Li3Cr4O8 (R-3m) | r2SCAN+U | cell volume per atom: 9.3 A^3/atom
L12 FeNi3 (Pm-3m) | r²SCAN | net magnetic moment μ: 1.33 μB per atom [experimental value: saturation moment per atom = 1.183 μB (magnetic induction)]
SrSn3Te4 (P4/mmm, #123) | r2SCAN+rVV10 | net magnetic moment μ: 0.00 μB per atom
Rb2LiAlF6 (Fm-3m), (110) surface | r²SCAN | surface formation energy: 0.46 J/m2
LuMn2Si2 (I4/mmm, #139) | r²SCAN | calculated Eg: 0.00 eV
Magnéli phase tetravanadium heptoxide | HSE06 | calculated Eg: 2.13 eV [experimental value: band gap = 0.15 eV]
CoGa3 (P4_2/mnm, #136), temperature: 300 | scattering in proportion to the density of states in r2SCAN with spin-orbit coupling | thermoelectric power of the undoped compound at 300 K, with relaxation time inversely proportional to the density of states: -19 μV K⁻¹
Ge4Se3S (P-1, #2) | r2SCAN+rVV10 | bulk elastic modulus: 29 GPa
Ni4TiGeO8 (F-43m, #216), (110) slab | r²SCAN | surface formation energy: 1.72 J/m2
ZrNbGa (I4/mmm, #139) | r²SCAN | highest Γ-point phonon frequency without LO–TO splitting: 259 1/cm
Ho2Th (Immm, #71), (001) slab | r²SCAN | surface formation energy: 1.05 J/m2
Ta2Cr2C3 (C2/m, #12) | r²SCAN | net magnetic moment μ: 0.00 μB per atom
chalcopyrite copper aluminium diselenide | HSE06 | ΔHf: -0.81 eV per atom
NiGeO2 (P2_1/c, #14) | r2SCAN+U | largest atomic magnetic moment: 1.66 Bohr magnetons | μ0M: 0.00 T | energetic preference for ferromagnetism over the lowest-lying alternative ordering: -1 meV per magnetic atom
chalcopyrite zinc tin diarsenide | AFQMC on cohesion (against r2SCAN) | ΔE_coh (AFQMC − DFT): 0.03 eV per atom
Fe14GaSi (P4/mmm, #123) | r²SCAN | cell volume per atom: 12.0 A^3/atom